## Co1 O4 Sb1 (I4$_{1}$md)
HSE06 hybrid DFT results
mean atomic volume: 10.1 Å³/atom

## N4 Sc2 W1 (Cmcm)
r2SCAN meta-GGA results
mean atomic volume: 12.4 Å³/atom

## Cu3 O6 V1 (P$\bar{1}$)
r2SCAN meta-GGA results
mean atomic volume: 10.7 Å³/atom

## Nb4 S6 Te2 Ti1 (P6$_{3}$/mmc)
r2SCAN meta-GGA results
mean atomic volume: 19.7 Å³/atom

## MoCo3Ni3 (P21/m)
r2SCAN meta-GGA results
mean atomic volume: 11.2 Å³/atom

## Co1 Cr1 P3 Pd1 Sr1 (Cmc2$_{1}$)
r2SCAN meta-GGA results
mean atomic volume: 17.3 Å³/atom

## Co10 Ge1 Ni5 Pt4 (P4/mmm)
r2SCAN meta-GGA results
mean atomic volume: 11.9 Å³/atom

## Ba1 Mn1 O5 Ta1 (C2/m)
r²SCAN+U results
mean atomic volume: 12.9 Å³/atom

## Ti2BC (Cmcm)
r2SCAN meta-GGA results
mean atomic volume: 10.5 Å³/atom

## Ba3MgTe4 (P21/m)
r2SCAN meta-GGA results
mean atomic volume: 39.5 Å³/atom

## Al5 N4 (P3m1)
r2SCAN meta-GGA results
mean atomic volume: 11.2 Å³/atom

## Li2Ba5W2TeO15 (P63mc)
r²SCAN+U results
mean atomic volume: 13.8 Å³/atom

## Gd2 O5 Sr2 (Cmcm)
r2SCAN meta-GGA results
mean atomic volume: 15.9 Å³/atom

## Co1 K1 O2 (I$\bar{4}$2d)
r2SCAN meta-GGA results
mean atomic volume: 14.6 Å³/atom
measured: Co1 K1 O2 (P4/nmm): volume = 14.36 Å³/atom (diffraction)

## Ta3B (Cmcm)
r2SCAN meta-GGA results
mean atomic volume: 14.7 Å³/atom

## Sc2 Se1 Te2 (P$\bar{1}$)
r²SCAN+rVV10 results
mean atomic volume: 27.8 Å³/atom

## GaAl3O6 (P-3m1)
r2SCAN meta-GGA results
mean atomic volume: 9.3 Å³/atom

## wurtzite CoO
r²SCAN+U results
mean atomic volume: 11.9 Å³/atom
measured: CoO (Fm-3m): volume = 9.71 Å³/atom (diffraction)

## F6 Ni6 O6 Te1 (R$\bar{3}$)
r2SCAN meta-GGA results
mean atomic volume: 12.0 Å³/atom

## Ca1 F2 Se4 Sn2 (R$\bar{3}$m)
r2SCAN meta-GGA results
mean atomic volume: 23.2 Å³/atom

## O6 Ti1 V1 Zr1 (Pca2$_{1}$)
r²SCAN+U results
mean atomic volume: 10.4 Å³/atom

## Al5 Au1 Si4 (Cmcm)
r2SCAN meta-GGA results
mean atomic volume: 18.9 Å³/atom

## Zn2Ti2O5 (P2/m)
r²SCAN+U results
mean atomic volume: 11.6 Å³/atom

## Al1 In1 O4 Sr1 (P2$_{1}$/m)
r2SCAN meta-GGA results
mean atomic volume: 14.7 Å³/atom

## Bi2 Mo1 O5 (Pca2$_{1}$)
r²SCAN+rVV10 results
mean atomic volume: 14.7 Å³/atom

## Co2 Sb4 Zn3 (C2/m)
r²SCAN+rVV10 results
mean atomic volume: 20.2 Å³/atom

## Gd2 Mn2 O7 (Imma)
r²SCAN+U results
mean atomic volume: 11.3 Å³/atom

## Se5 Sr2 Y2 (P$\bar{1}$)
r2SCAN meta-GGA results
mean atomic volume: 30.7 Å³/atom

## ZrSnS3 (Pnma)
r2SCAN meta-GGA results
mean atomic volume: 25.0 Å³/atom
measured: volume = 23.63 Å³/atom (295 K, diffraction)

## AlHf2O3 (P1)
r2SCAN meta-GGA results
mean atomic volume: 13.0 Å³/atom

## N1 Os1 Re3 (P6$_{3}$mc)
r2SCAN meta-GGA results
mean atomic volume: 12.6 Å³/atom

## Mo1 O6 Pd1 Ru1 (P1)
r2SCAN meta-GGA results
mean atomic volume: 11.5 Å³/atom